We ran r2SCAN+rVV10 on CsTaSe3 (Cmc21) and found that its K_0 is 22 GPa.
When Na2Nb3B12 (C2/m) is calculated with GGA-PBE, the K_0 is 159 GPa.
When ScMgCuP2 (P3m1) is calculated with r²SCAN, the K_0 is 63 GPa.
When KZn4As3 (P4/mmm) is calculated with r2SCAN+rVV10, the K_0 is 41 GPa.
We ran r²SCAN on KLuSe2 (Fd-3m) and found that its K_0 is 46 GPa.
We ran r²SCAN on Rb3KBr4 (Pm-3m) and found that its K_0 is 14 GPa.
We ran r2SCAN+rVV10 on Rb3LiBe4As4 (P21/m) and found that its K_0 is 22 GPa.
We ran GGA-PBE on Ce2Ti7N11 (C2/m) and found that its K_0 is 224 GPa.
We ran GGA-PBE on Hf3Co7B2 (R-3m) and found that its K_0 is 217 GPa.
We ran r²SCAN on AlB2-type ThAl2 and found that its K_0 is 91 GPa.
When ReFeP (P-62m) is calculated with r²SCAN, the K_0 is 279 GPa.
We ran r2SCAN+rVV10 on NaCuO2 (Cmcm) and found that its K_0 is 60 GPa.
When Rb2AuBi (P6_3/mmc) is calculated with r2SCAN+rVV10, the K_0 is 19 GPa.
When Ba2AuBi (Fm-3m) (treated as non-magnetic) is calculated with r2SCAN+rVV10, the K_0 is 35 GPa.
We ran r²SCAN on V3Cr2B12 (P6/mmm) and found that its K_0 is 245 GPa.
We ran r²SCAN on RbKInGa2 (I4/mmm) and found that its K_0 is 21 GPa.
We ran r²SCAN on CrB-type YSi and found that its K_0 is 93 GPa.
We ran r²SCAN on CaIrSb (Pnma) and found that its K_0 is 106 GPa.
We ran r²SCAN on La2Hg3Zn (P6/mmm) and found that its K_0 is 59 GPa.
We ran GGA-PBE on PrCr2Si2C (P4/mmm) and found that its K_0 is 144 GPa.
When Nd2O2(CN2) (P-3m1) is calculated with r2SCAN+rVV10, the K_0 is 120 GPa.
We ran r2SCAN+rVV10 on Na4CuAuBi2 (C2/m) and found that its K_0 is 28 GPa.
When SrAu2Ga2 (P4/nmm) is calculated with r²SCAN, the K_0 is 78 GPa.
We ran r2SCAN+rVV10 on NaLiBe2N2 (I4/mcm) and found that its K_0 is 99 GPa.
We ran r²SCAN on NaCo(CO3)2 (R3) and found that its K_0 is 72 GPa.
When CeNiB4 (Cmmm) is calculated with r²SCAN, the K_0 is 198 GPa.
When BaIn2Sb2 (P6_3/mmc) is calculated with r2SCAN+rVV10, the K_0 is 40 GPa.
We ran r²SCAN on zircon (ZrSiO4) and found that its K_0 is 226 GPa. Experiment gives it a bulk modulus of 233.3 GPa (zircon, 293 K, resonant ultrasound spectroscopy).
We ran r²SCAN on Au2TiAl (Fm-3m) and found that its K_0 is 156 GPa.
When Rb2Pt3Te4 (Fmmm) is calculated with r2SCAN+rVV10, the K_0 is 24 GPa.
When Pt4Sn6Bi3Sb3 (R3) is calculated with r²SCAN, the K_0 is 84 GPa.
We ran r²SCAN on Ti4CN3 (Pm-3m) and found that its K_0 is 290 GPa.